rock salt Zn0.67Mg0.33O with Li on 8.33% of the cation sites and compensating vacancies on 4.17% of the O sites, stress-free, one quasi-random Zn28Mg16Li4O46 cell by r2SCAN+rVV10 (remark: not checked against measurements) → cell parameter a 4.226 Å
zincblende BeO with 25% Zn cation substitution, 0 GPa, Be36Zn12O48 quasirandom supercell, single configuration by DFT-LDA (remark: not checked against measurements) → cell parameter a 3.945 Å
LiIr3 in Imm2 by RPBE → unit-cell edge length a 2.7066 Å, b-axis length 8.8082 Å, lattice parameter c 4.7284 Å; vs experiment: a = 2.673, b = 8.695, c = 4.67 Å (diffraction, on the paper's own axes)
(111) SrZrO3/BaZrO3 perovskite SL, 3/1 cation monolayers per period, unstressed, P21 phase, a ≤ b ≤ c in pseudocubic notation by r2SCAN+rVV10 (remark: not checked against measurements) → lattice parameter along the a axis 4.116 Å, cell length b 4.129 Å, lattice parameter c 4.129 Å, formula-unit volume 70.18 Å3, ⟨B–X–B⟩ angle (B = octahedral cation, X = bridging anion) 159.2 degrees, maximum deviation from 90° of the angles between lattice vectors 0.1 degrees
perovskite (SrZrO3)_8 containing 1 Zr-site Mg and 2 Sr-site La, lowest-energy configuration found, zero stress, space group P1, pseudocubic axes with a ≤ b ≤ c by DFT-LDA (remark: not checked against measurements) → lattice parameter along the a axis 4.035 Å, cell length b 4.043 Å, lattice parameter c 4.044 Å, formula-unit volume 65.97 Å3, ⟨B–X–B⟩ angle (B = octahedral cation, X = bridging anion) 152.7 degrees, maximum deviation from 90° of the angles between lattice vectors 0.8 degrees
(110) SrTiO3/SrHfO3 perovskite SL, 3/1 stacking of cation planes, fully relaxed cell, P21 symmetry, pseudocubic setting a ≤ b by DFT (PBEsol) (remark: not checked against measurements) → lattice parameter along the a axis 3.913 Å, cell length b 3.956 Å, lattice parameter c 3.968 Å, formula-unit volume 61.42 Å3, ⟨B–X–B⟩ angle (B = octahedral cation, X = bridging anion) 166.3 degrees, maximum deviation from 90° of the angles between lattice vectors 0.1 degrees
perovskite BaTiO3 with 2 Sr for Ba and 2 Hf for Ti in 8 formula units, one quasi-random cell, stress-free, space group Cm, pseudocubic axes a ≤ b ≤ c by r2SCAN+rVV10 (remark: not checked against measurements) → lattice parameter along the a axis 4.008 Å, cell length b 4.008 Å, lattice parameter c 4.078 Å, formula-unit volume 65.50 Å3, ⟨B–X–B⟩ angle (B = octahedral cation, X = bridging anion) 173.2 degrees, maximum deviation from 90° of the angles between lattice vectors 0.2 degrees
rutile-based superlattice of TiO2 and SnO2 layered parallel to the (101) plane, repeated bilayer of 3 and 1 cation planes, free of stress, Pc, expressed in the ideal rutile basis by DFT (PBEsol) (remark: not checked against measurements; the rutile cell can't hold a distortion that may lower it) → lattice parameter along the a axis 4.643 Å, cell length b 4.648 Å, lattice parameter c 3.021 Å, formula-unit volume 32.60 Å3, maximum deviation from 90° of the angles between lattice vectors 0.1 degrees
cubic Ni3Si (trinickel silicide) in Pm-3m, L1₂-ordered by DFT (r2SCAN) → unit-cell edge length a 3.463 Å; vs experiment: a = 3.5 Å (L1_2)
polar orthorhombic (Pca21) ZrO2 with Y on 6.25% of the cation sites and V on 6.25% of the cation sites, 0 GPa, Zr28Y2V2O64 quasirandom supercell, single configuration by hybrid DFT (HSE06) (remark: not checked against measurements; the polar phase is strongly distorted) → cell parameter a 5.323 Å, b-axis length 5.065 Å, lattice constant c 5.092 Å
Ca/Ge co-doped rocksalt AlN with 4.17% Ca and 4.17% Ge on the cation sites, 0 GPa, Al44Ca2Ge2N48 quasirandom supercell, single configuration by r2SCAN+rVV10 (remark: not checked against measurements) → cell parameter a 4.080 Å
zinc-blende-phase Zn0.67Mg0.33O alloyed with S on 4.17% of the anion sublattice, 0 GPa, Zn32Mg16O46S2 quasirandom supercell, single configuration by DFT (PBEsol) (remark: not checked against measurements) → cell parameter a 4.585 Å
perovskite CaTiO3 with 2 In for Ti and 1 O vacancy in 8 formula units, lowest arrangement found, stress-free, space group P1, pseudocubic axes a ≤ b ≤ c by DFT-LDA (remark: not checked against measurements) → lattice parameter along the a axis 3.800 Å, cell length b 3.826 Å, lattice parameter c 3.842 Å, formula-unit volume 55.84 Å3, ⟨B–X–B⟩ angle (B = octahedral cation, X = bridging anion) 149.4 degrees, maximum deviation from 90° of the angles between lattice vectors 1.6 degrees
Mg-substituted rocksalt CaO (2 Mg_Ca per 16-f.u. cell), one quasi-random cell, stress-free, space group Fmmm, pseudocubic axes a ≤ b ≤ c by r2SCAN+rVV10 (remark: not checked against measurements) → lattice parameter along the a axis 4.714 Å, cell length b 4.715 Å, lattice parameter c 4.715 Å, formula-unit volume 26.21 Å3, maximum deviation from 90° of the angles between lattice vectors 0.1 degrees
perovskite (CaTiO3)_8 containing 1 Ca-site Ba and 1 Ti-site Zr, SG P1, 1 SQS cell, unstressed, pc axes a ≤ b ≤ c by DFT (PBEsol) (remark: not checked against measurements) → lattice parameter along the a axis 3.840 Å, cell length b 3.888 Å, lattice parameter c 3.890 Å, formula-unit volume 58.08 Å3
layered hexagonal (held flat) GaN with Lu on 33.3% of the cation sites, clamped to the wurtzite phase's (0001) plane at -2% biaxial strain, one quasi-random Ga32Lu16N48 cell by DFT (PBEsol) (remark: not checked against measurements) → cell parameter a 3.292 Å, lattice constant c 5.454 Å
layered hexagonal (held flat) Al0.75Sc0.25N with Hf on 6.25% of the cation sites and compensating vacancies on 2.08% of the cation sites, clamped to the wurtzite phase's (0001) plane at +2% biaxial strain, one quasi-random Al32Sc12Hf3N48 cell by r2SCAN+rVV10 (remark: not checked against measurements) → cell parameter a 3.339 Å, lattice constant c 4.402 Å
Li/Sc co-doped zinc-blende ZnO (8.33% Li and 8.33% Sc, as fractions of cation sites), 0 GPa, Zn40Li4Sc4O48 quasirandom supercell, single configuration by DFT (PBEsol) (remark: not checked against measurements) → cell parameter a 4.556 Å
rutile-structured TiO2 with 2 gallium substituted for titanium and 1 missing oxygen atom per 8 formula units, (110) layer lattice-matched by strain to IrO2, lowest in energy of the arrangements tried, space group P1, parent rutile cell axes with a ≤ b by DFT-LDA (remark: not checked against measurements; for one orientation of the dopants; the film keeps a shear from its dopants' order) → lattice parameter along the a axis 4.430 Å, cell length b 4.449 Å, lattice parameter c 3.140 Å
Zn/Sn co-doped rocksalt GaN with 12.5% Zn and 12.5% Sn on the cation sites, 0 GPa, Ga36Zn6Sn6N48 quasirandom supercell, single configuration by DFT (r2SCAN) (remark: not checked against measurements) → cell parameter a 4.289 Å
perovskite BaZrO3 with 1 Ca substituting for Zr and 1 O vacancy per 8 formula units, lowest-energy ordering sampled, stress-free Pm structure, pseudocubic axes labeled so that a ≤ b ≤ c by DFT-LDA (remark: not checked against measurements) → lattice parameter along the a axis 4.142 Å, cell length b 4.155 Å, lattice parameter c 4.178 Å, formula-unit volume 71.91 Å3, ⟨B–X–B⟩ angle (B = octahedral cation, X = bridging anion) 167.9 degrees, maximum deviation from 90° of the angles between lattice vectors 0.2 degrees
anatase TiO2 with 1 Dy for Ti and 1 interstitial H in 16 formula units, lowest arrangement found, stress-free, space group P1, the ideal anatase cell's axes a ≤ b by DFT-LDA (remark: not checked against measurements) → lattice parameter along the a axis 3.759 Å, cell length b 3.759 Å, lattice parameter c 9.658 Å, formula-unit volume 34.12 Å3, maximum deviation from 90° of the angles between lattice vectors 0.4 degrees
Al-doped anatase TiO2 with 2 Al substituting for Ti and 1 oxygen vacancy per 32 formula units, minimum-energy configuration among those examined, no residual stress, sp. gr. C2/m, anatase parent-cell axes (a ≤ b) by r2SCAN+rVV10 (remark: not checked against measurements) → lattice parameter along the a axis 3.750 Å, cell length b 3.796 Å, lattice parameter c 9.555 Å, formula-unit volume 34.01 Å3, maximum deviation from 90° of the angles between lattice vectors 0.3 degrees
polar orthorhombic ZrO2 (space group 29) with cation-site Sc at 12.5% and compensating O vacancies on 3.12% of the O sublattice, (001) film, equibiaxial strain 0%, one SQS realization, cell contents Zr28Sc4O62 by r2SCAN+rVV10 (remark: not checked against measurements) → cell parameter a 5.232 Å, b-axis length 5.064 Å, lattice constant c 5.103 Å